DFT results

SnPd2Ge in Pmn21, -2% axial strain in the [100] direction
functional: r2SCAN
calculated band gap: 0.00 eV

TiHfPb2O6 in R3m
functional: PBEsol
calculated band gap: 2.59 eV

WMoSrBaO8 in I-4
functional: HSE06
calculated band gap: 5.52 eV

MgZnIn4O8 in F-43m
functional: PBE0
calculated band gap: 3.70 eV

ZrS3 in P21/m, +2% biaxial strain in the (001) plane
functional: HSE06@PBE
calculated band gap: 2.27 eV
experiment: unstrained ZrS3 (monoclinic, P21/m): optical gap 2.17 eV (single crystal, optical transmission)

Al10NiW in P312
functional: RPBE
calculated band gap: 0.00 eV

Ge2Sb2Te5 in Cm, ε_biax = +1% in the (001) plane
functional: HSE06
calculated band gap: 0.00 eV
experiment: unstrained Ge2Sb2Te5 (hexagonal): optical gap 0.5 eV (indirect, r = 2, approximate, Tauc plot)

CuPbBi2 in P4/mmm
functional: PBE
calculated band gap: 0.00 eV

TaBiSn2O6 in R-3, using the Pb2BiTaO6 cell parameters
functional: PBEsol
calculated band gap: 1.98 eV

Hf2SnSiO8 in Cmm2, -1.5% biaxial strain in the (010) plane
functional: mBJ
calculated band gap: 4.56 eV

gamma-TaNO
functional: HSE06@PBE
calculated band gap: 3.57 eV
experiment: optical gap 2.15 eV (roughly, at an unstated temperature)

InSe in R3m, ε_biax = +1.5% in the (0001) plane
functional: SCAN
calculated band gap: 0.31 eV
experiment: unstrained InSe (rhombohedral, R3m): band gap 1.32 eV (indirect)

WMg14Ca in P-6m2
functional: r2SCAN
calculated band gap: 0.00 eV

Sb in P63/mmc
functional: PBEsol
calculated band gap: 0.00 eV
experiment: Sb (amorphous): band gap 0.1 eV

GeSSe, 2D sheet
functional: HSE06@PBE
calculated band gap: 0.71 eV

GeSiN2O in Cm, -3% axial strain in the [010] direction
functional: HSE06@PBE
calculated band gap: 4.93 eV